LuTaO4 (P2/c) was studied in HSE06 (remark: without LO-TO splitting), where its ω_max(Γ) equals 832 cm⁻¹.

Within r²SCAN+U, LiNiPO₄ (Pnma, #62) (remark: without LO-TO splitting) is found to have an ω_max(Γ) of 1139 cm⁻¹.

stannite-type Cu₂ZnGeS₄ was studied in r²SCANh (remark: without LO-TO splitting), where its ω_max(Γ) equals 385 cm⁻¹.

Within r²SCANh, Ra₅Nb₂O₁₀ (Cmc2₁, #36) (remark: without LO-TO splitting) is found to have an ω_max(Γ) of 793 cm⁻¹.

Sc₂W₃O₁₂ (Pbcn, #60) was studied in HSE06 (remark: without LO-TO splitting), where its ω_max(Γ) equals 1054 cm⁻¹.

α-MnMoO₄ was studied in r²SCAN+U (remark: without LO-TO splitting), where its ω_max(Γ) equals 951 cm⁻¹. In experiments on it, the highest zone-centre phonon is 944 cm⁻¹ (powder, Raman spectroscopy).

RbK2Ho(PO4)2 (P-3m1) was studied in r2SCAN (remark: without LO-TO splitting), where its ω_max(Γ) equals 1181 cm⁻¹.

Ba₂Ge₃O₈ (P2₁/c, #14) was studied in r²SCAN0 (remark: without LO-TO splitting), where its ω_max(Γ) equals 958 cm⁻¹.

Within r2SCAN, CaAl2O4 (Fd-3m) (remark: without LO-TO splitting) is found to have an ω_max(Γ) of 782 cm⁻¹.

Within r2SCAN, Zr₃SiO₈ (I-42m, #121) (remark: without LO-TO splitting) is found to have an ω_max(Γ) of 847 cm⁻¹.

Within r²SCAN+U, Li₄NiFe₃(PO₄)₄ (Pm, #6) (remark: without LO-TO splitting) is found to have an ω_max(Γ) of 1134 cm⁻¹.

Within r2SCAN, Cu₂HgSiSe₃S (Cm, #8) (remark: without LO-TO splitting) is found to have an ω_max(Γ) of 464 cm⁻¹.